Calculations on a sheet of WSSe (+0.5% biaxial strain in its plane) with HSE06@PBE yield a calculated minimum direct band gap of 2.221 eV. When CdS (F-43m) is measured, the band gap is 2.42 eV (sphalerite, 298 K). Calculations on zinc-blende CdS (F-43m) with GW (G₀W₀@PBEsol) yield a calculated minimum direct band gap of 1.888 eV. Calculations on Ga₂InN₃ (Cm, no. 8) ((100) plane strained biaxially by +2%) with GLLB-SC yield a calculated minimum direct band gap of 1.185 eV. In experiments on unstrained AlH3 (R-3c), the optical gap is 3.72 eV (powder, UV-vis diffuse reflectance absorption edge). With HSEsol, we obtain for α-AlH₃ ((0001) plane strained biaxially by -1.6%) a calculated minimum direct band gap of 3.307 eV.